Ta4AsBr (P4mm) was studied in SCAN, where its density of states within about 0.2 eV of the Fermi level equals 0.638 states/eV per atom.
Within DFT-PBEsol, TiWCr₂C₂ (P4mm) (under uniaxial strain of +1.5% in the [110] direction) is found to have a density of states within about 0.2 eV of the Fermi level of 0.603 states/eV per atom, an energy relative to the unstrained cell of 4.010 meV/atom and a uniaxial stress, positive in tension of 8.174 GPa.
Ti₈Si₅Ge₃ (Pm) (under uniaxial strain of +3% in the [010] direction) was studied in DFT-PBE, where its volume equals 15.6 Å³/atom.
Within DFT-r2SCAN, ScVNbO₆ (P1̄) is found to have a largest spin moment on one atom of 1.000 μB.
Within DFT (LDA), W₄S₇Se (Pm) is found to have a computed band gap of 0.80 eV.
VReS₄ (P6̄m2) (at 2 GPa) was studied in DFT-PBE, where its density of states within about 0.2 eV of the Fermi level equals 0.894 states/eV per atom.
Within r²SCAN+rVV10, Ga₂AlAs₂Sb (P3m1) is found to have a shear modulus (Hill average) of 39.21 GPa, a Young's modulus (Hill average) of 98.44 GPa, an elastic constant C11 of 123.2 GPa, an elastic constant C12 of 41.42 GPa, an elastic constant C13 of 32.74 GPa and an elastic constant C33 of 144.1 GPa.
A sheet of TiSnTaTe6 was studied in DFT (LDA), where its formation energy equals -0.24 eV/atom.
MgZnO₂ (P3m1) was studied in DFT-PBE, where its lowest optical phonon at the zone centre (negative if imaginary) equals 129.7 cm⁻¹, its mean electronic relative permittivity equals 3.765 and its long-wavelength refractive index (mean over directions) equals 1.940.
WP (P6̄m2) was studied in BLYP, where its volume equals 15.4 Å³/atom. When WP (Pnma) is measured, the volume is 14.39 Å³/atom (diffraction).
Within DFT-PBE, Cd₃Zn₃S₄Se₂ (P3m1) is found to have a volume of 24.2 Å³/atom.
CsNaF₂ (R3̄m) (biaxially strained by +1.5% in the (0001) plane) was studied in PET-OMAD-S+D3(BJ) (machine-learned potential), where its volume equals 18.3 Å³/atom.
Within PET-MAD-S 1.6+D3(BJ) (machine-learned potential), TaN (I4₁md) is found to have a bulk modulus of 281 GPa. As measured, TaN (P-6m2) has a bulk modulus of 369 GPa (powder, synchrotron XRD in a diamond anvil cell to 41 GPa).
Within DFT-PBEsol, TaVNb₂S₁₀ (Cm) is found to have a mean distance from the S site to its first shell of neighbours of 2.375 Å.
V3Fe3Sn2 (P-6m2) was studied in DFT-PBE, where its volume equals 14.7 Å³/atom.
Within DFT-PBEsol, Heusler Ni2MgIn (Fm-3m) is found to have a bulk modulus of 122 GPa.
Within PET-OMat-S (machine-learned potential), trigonal Se is found to have a bulk modulus of 8 GPa. Experiment gives it a bulk modulus of 9.1 GPa (hexagonal, 298 K).
B₂NP (P6̄m2) was studied in rev-vdW-DF2, where its bulk modulus equals 91 GPa.
Within SevenNet-0+D3(BJ) (machine-learned potential), SrPbF₄ (P4/nmm) is found to have a volume of 16.4 Å³/atom.
Within GFN1-xTB (tight binding), ZrMoS₄ (P6̄m2) (biaxially strained by +1% in the (0001) plane) (remark: doubtful: it relaxed to a cell whose proportions differ from the given one's by over 8%) is found to have a volume of 19.8 Å³/atom.
SnNb₂S₆ (P3̄m1) was studied in PBE+D3(BJ), where its lowest optical phonon at the zone centre (negative if imaginary) equals 29.65 cm⁻¹.
Within LAK, Pb3HfZr2O9 (P3m1) (+3% biaxial strain in the (0001) plane, other dimensions held) is found to have a hole mass (harmonic mean over directions) of 1.852 m_e, an energy relative to the unstrained cell of 25.64 meV/atom and a mean in-plane stress, positive in tension of 8.952 GPa.
Within DFT-PBE, GaVCSn (P3m1) is found to have a formation energy of 0.49 eV/atom.
Within PET-MAD-S 1.6 (machine-learned potential), PdMg (P4/mmm) (remark: doubtful: it relaxed to a cell whose proportions differ from the given one's by over 8%) is found to have a shear modulus (Hill average) of 31.11 GPa, a Young's modulus (Hill average) of 83.88 GPa, an energy relative to the CsCl type structure of -0.49 meV/atom, a Poisson's ratio (Hill average) of 0.348, a longitudinal speed of sound in a polycrystal of 4.395 km/s and a transverse speed of sound in a polycrystal of 2.120 km/s.
TaReS₂Te₂ (P3m1) (biaxially strained by -1.5% in the (0001) plane) was studied in PBE+D3(BJ), where its strain normal to the (0001) plane equals 0.774 %.
SnSi₂ (Fm3̄m) was studied in DFT-PBEsol (remark: doubtful: it includes the strain energy of another functional's geometry), where its energy relative to the I-4m2 structure equals 547.5 meV/atom.
Within DFT-PBEsol, CsInS₂ (I4/mcm) is found to have a mean electron effective mass of 0.29 m_e.
InGaN₂ (Cm) (under uniaxial strain of -1.5% in the [010] direction) was studied in SevenNet-l3i5 (machine-learned potential), where its volume equals 13.8 Å³/atom.
MnSiN₂ (Cm) (under uniaxial strain of -4.5% in the [001] direction) was studied in DFT-PBEsol, where its longest distance from Si to its first shell of neighbours equals 1.753 Å and its mean transverse strain equals 1.107 %.
Hf₂VN₃ (P2/m) (biaxially strained by -2.4% in the (001) plane) was studied in DFT-PBEsol, where its volume equals 10.3 Å³/atom.
Ca₂GeO₄ (P2₁/c) (at the lattice parameters of Ca₂SiO₄) was studied in DFT-PBEsol, where its mean distance to the nearest neighbour equals 1.895 Å and its mean distance from the Ge site to its 4 nearest neighbours equals 1.754 Å.
Ga₆Al₂TeSe₇ (P3m1) (at 8 GPa) was studied in PBE+D3(BJ), where its volume equals 21.6 Å³/atom.